crystal	symmetry	case	functional	volume [Å³/atom]	experimental value
ordered Sc0.75In0.25N	P-43m	-	PET-OMat-S (machine-learned potential)	15	-
In5AlN6	Cm	at 7.5 GPa	PBEsol	14	-
BaCaNbO6Ti	P4mm	at 15 GPa	PBE	12	-
ordered Zr0.5Ti0.5Si	Pmc21	+2.4% biaxial strain in the (001) plane	SevenNet-l3i5 (machine-learned potential)	17	-
ZrTi2PdSi4	Pm	-1.5% uniaxial strain along [010]	PET-MAD-S 1.6 (machine-learned potential)	16	-
gamma-titanium aluminide	P4/mmm	-	PBE	16	-
GaLa2O6Y	R-3	-	MACE-MPA-0 (machine-learned potential)	14	-
Ag3Al5	Amm2	-	EAM (force field)	17	-
C2GeSn2	Imm2	at 1 GPa	rev-vdW-DF2	17	-
Hf2O8SnZr	I-42m	-	r2SCAN	11	-
manganese selenate	Cmcm	no spin	SCAN	11	MnSeO4 (Pnma): volume = 13.39 Å³/atom (diffraction)
B2 CuTi	-	-	PBE	15	CuTi (P4/mmm): volume = 14.08 Å³/atom (diffraction)
CsRbTiCl6	F-43m	-	SevenNet-l3i5 (machine-learned potential)	31	-
body-centered cubic lead	-	-	PBEsol	30	Pb (Fm-3m): volume = 30.32 Å³/atom (diffraction)
orthorhombic barium fluoride	-	-	PBE	19	BaF2 (Fm-3m): volume = 19.86 Å³/atom (diffraction)
O3S6SeW2	Cmmm	-	PBE	22	-
Ga6As3PSb2	P1	+3% biaxial strain in the (001) plane	PET-OMat-S (machine-learned potential)	26	-
FHfN	F-43m	-3.6% uniaxial strain along [111]	PBEsol	11	-
tantalum pentoxide	Cmmm	-	r2SCAN	14	Ta2O5 (Pmmm): volume = 12.73 Å³/atom (diffraction)
indium monotelluride-II	-	at 4.5 GPa	PET-OMat-S (machine-learned potential)	28	InTe (Fm-3m) at ambient pressure: volume = 29.22 Å³/atom (diffraction)
MnRuP2	P21/m	-1.5% biaxial strain in the (100) plane	PET-MAD-S 1.6 (machine-learned potential)	12	-
CNTaZr	R3m	-	PBE	12	-
Ir	Im-3m	-	r2SCAN	15	Ir (Fm-3m): volume = 14.15 Å³/atom (diffraction)
HgPb4Rh	I422	-	SevenNet-0 (machine-learned potential)	26	-
CrN4Nb3	Imm2	-1% biaxial strain in the (010) plane	CHGNet 0.3.0 (machine-learned potential)	10	-
AlInO6Zn3	R3m	-	MACE-MPA-0+D3(BJ) (machine-learned potential)	12	-
Si5Sn	I-4m2	-	PBEsol	22	-
Li4Cd2PbGeS8	Pm	at 0.5 GPa	PET-MAD-S 1.6 (machine-learned potential)	22	-
MgCdSnGeO6	R3	+1% uniaxial strain along [1-100]	PBEsol	11	-
Al2GaP2As	P3m1	+2% uniaxial strain along [11-20]	PBE	22	-
ordered ZnS0.5Se0.5	P-4m2	+1.2% uniaxial strain along [001]	Stillinger-Weber (force field)	22	-
dinickel germanide	P63/mmc	-	PBE	12	-